- ordered Si$_{0.875}$Sn$_{0.125}$ in I$\bar{4}$2m: r2SCAN meta-GGA elastic stiffness constant C$_{33}$ 149.4 GPa, elastic stiffness constant C$_{44}$ 73.24 GPa, Hill-averaged Poisson ratio 0.217, empirical-model Hv 9.227 GPa, longitudinal sound speed in the polycrystalline material 7.479 km/s, speed of sound (shear waves, polycrystal) 4.495 km/s
- RbIn$_{2}$ in Imma: DFT-LDA lowest optical phonon frequency at Γ (imaginary shown as negative) 54.81 1/cm
- β-magnesium pyrovanadate, +1.6% [100] uniaxial strain, lateral dimensions fixed: GGA-PBEsol low-frequency dielectric constant 13.1; vs experiment: unstrained Mg2V2O7 (P-1): static permittivity 10.5 (polycrystal, microwave dielectric measurement)
- SrH$_{2}$CdO$_{2}$Cl$_{2}$ in P3m1: r2SCAN meta-GGA lowest optical phonon frequency at Γ (imaginary shown as negative) 46.69 1/cm
- V2Se in P4/nmm: rVV10 N(E) within ~0.4 eV of E$_{F}$ 0.846 states/eV per atom, maximum zone-centre vibrational frequency of the computational cell 317.7 1/cm
- ordered CoGa$_{0.5}$Al$_{0.5}$ in Fm$\bar{3}$m: r2SCAN meta-GGA calculated energy band gap 0.00 eV
- AuIn4AlSe8 in P-42m: MGGAC calculated minimum direct band gap 1.212 eV
- TaRhCo in P6$_{3}$/mmc: GGA-PBEsol N(E) within ~0.2 eV of E$_{F}$ 0.928 states/eV per atom, Voigt–Reuss–Hill shear modulus 99.04 GPa, Hill-averaged Young's modulus 265.0 GPa, elastic stiffness constant C$_{11}$ 449.8 GPa, elastic stiffness constant C$_{12}$ 229.0 GPa, elastic stiffness constant C$_{13}$ 155.4 GPa
- In$_{3}$Al$_{2}$GaSb$_{6}$ in P31m, (0001) biaxial strain, ε = -0.75%: PBE0-1/3 calculated minimum direct band gap 1.998 eV, E$_{strain}$ 1.329 meV per atom, avg. in-plane stress (+ = tension) -0.907 GPa
- Ge5Si7 in P3m1, on the lattice of Sn5Si7: r2SCAN meta-GGA mean nearest-neighbor separation 2.553 Å, average Ge-site bond length (4 nearest neighbors) 2.575 Å
- MgTiAuAg in F$\bar{4}$3m: HSE06 hybrid DFT N(E) within ~0.2 eV of E$_{F}$ 0.421 states/eV per atom, avg. Fermi velocity v$_{F}$ 5.414 10⁵ m/s
- TiFeCoIn in F$\bar{4}$3m: vdW-DF2 (remark: without LO-TO splitting) maximum zone-center phonon frequency (no LO-TO splitting) 219 1/cm
- BaSnS$_{2}$ in Pm: GGA-PBEsol lowest optical phonon frequency at Γ (imaginary shown as negative) 63.86 1/cm
- Cs$_{2}$AsNO$_{6}$ in Pmm2: SevenNet-l3i5 (machine-learned potential) atomic volume 20.8 A^3/atom
- Ti$_{3}$Rh$_{2}$Ag in P4/mmm: HSE06 hybrid DFT spin polarization near E$_{F}$ 10.22 %, maximum spin magnetic moment on a single atom 1.037 μB
- Ga5P2AsSb2 in R3m: PET-MAD-S 1.6 (machine-learned potential) heat of formation -0.33 eV/atom
- Sr$_{2}$YFeO$_{6}$ in Fm$\bar{3}$m: vdW-DF2 (remark: not the ground state) atomic volume 13.9 A^3/atom
- Nb$_{3}$Ru in Pm$\bar{3}$n: PET-OMAD-S (machine-learned potential) heat of formation -0.19 eV/atom
- RuRhPtAl$_{3}$ in Amm2: r2SCAN meta-GGA heat of formation -1.05 eV/atom
- RuSbAs in Pmn21, on the lattice of NiSbAs: GGA-PBEsol (remark: without LO-TO splitting) maximum zone-center phonon frequency (no LO-TO splitting) 311 1/cm
- marcasite-type ruthenium dinitride, pressurized to 3 GPa: r2SCAN meta-GGA (remark: without LO-TO splitting) maximum zone-center phonon frequency (no LO-TO splitting) 1026 1/cm
- Y$_{2}$IrSi in Amm2: HISS speed of sound (shear waves, polycrystal) 2.269 km/s, Debye temperature from elastic constants 270.5 K
- Ba$_{3}$PtAu$_{2}$P$_{3}$ in R32: DFT-LDA N(E) within ~0.2 eV of E$_{F}$ 0.180 states/eV per atom
- HfZrMoGa in P4mm: GGA-PBEsol heat of formation -0.36 eV/atom